Computed values

Formula; Symmetry; Case; Theory; Result; expt.
tetragonal K2CuTeCl2; #129; -; rev-vdW-DF2; "density 3.14 g/cm³; energy above competing phases 92 meV/atom; states at Fermi level 0.34 per eV per atom"; -
monoclinic titanium trisulfide; #11; -; r2SCAN+rVV10; volume 18.6 Å³/atom; volume = 18.12 Å³/atom (293 K, diffraction)
elpasolite cesium sodium scandium chloride; -; ion: Bi3+; r2SCAN with spin-orbit coupling, ΔSCF scaled to measurement; "energy of Bi³⁺'s A band in absorption 3.91 eV; energy of Bi³⁺'s emission 3.76 eV"; -
cubic RuBe2Si; #216; -; DFT (r2SCAN); "density 5.71 g/cm³; cohesive energy 4.75 eV/atom; states at Fermi level 0.519 per eV per atom"; -
hexagonal SrPt2 (10-12); #191; -; DFT (PBE); surface energy 1.14 J/m2; -
TlAlMo2O8; P-3m1; -; DFT (r2SCAN); computed least direct gap 4.35 eV; -
orthorhombic Ac2RuIn; #59; NM calculation; r2SCAN+rVV10; "density 9.09 g/cm³; cohesive energy 4.57 eV/atom; states at Fermi level 0.818 per eV per atom"; -
orthorhombic LaPdGe (031); #44; -; DFT (r2SCAN); surface energy 0.91 J/m2; -